{"compound": "orthorhombic tantalum nickel sulfide (Ta2NiS5)", "space_group": "Cmcm", "method": "DFT-LDA", "formation energy [eV per atom]": -1.01}
{"compound": "perovskite sodium manganese trifluoride", "method": "PBE+D3", "elastic constant C33 [GPa]": 90.0, "elastic constant C44 [GPa]": 21.0, "elastic constant C66 [GPa]": 25.4}
{"compound": "bixbyite-type thulium(III) sulfide", "method": "rVV10", "lattice constant a [Å]": 12.586, "lab value": "a = 12.489 Å (diffraction)"}
{"compound": "cubic europium (Eu)", "space_group": "Im-3m", "method": "vdW-DF3-opt2", "isotropic shear modulus [GPa]": 9.71, "isotropic Young's modulus [GPa]": 24.4, "isotropic Poisson's ratio": 0.258, "elastic constant C11 [GPa]": 21.0, "elastic constant C12 [GPa]": 14.7, "elastic constant C13 [GPa]": 14.7, "lab value": "Eu (bcc, Im-3m): shear modulus 7.9 GPa (300 K), Young's modulus 18.2 GPa (298 K), Poisson's ratio 0.152"}
{"compound": "hexagonal magnesium diboride", "method": "r2SCAN+D3", "volume [Å³ per atom]": 9.4, "lab value": "volume 9.68 Å³/atom (diffraction)"}
{"compound": "xenotime yttrium phosphate", "space_group": "I4_1/amd", "method": "r2SCANh", "calculated band gap [eV]": 7.58, "lab value": "optical gap 8.55 eV (powder, 7 K, exciton peak in VUV luminescence excitation spectrum)"}
{"compound": "D8m pentamolybdenum trisilicide", "method": "HSE06+D3", "volume [Å³ per atom]": 13.5, "lab value": "volume 14.17 Å³/atom (diffraction)"}
{"compound": "trigonal STGS (Sr3Ga3TaSi2O14)", "space_group": "P321", "method": "r2SCAN+rVV10", "static dielectric constant": 13.8, "lab value": "static permittivity 11.8 (langasite type, single crystal, along a, 298 K)"}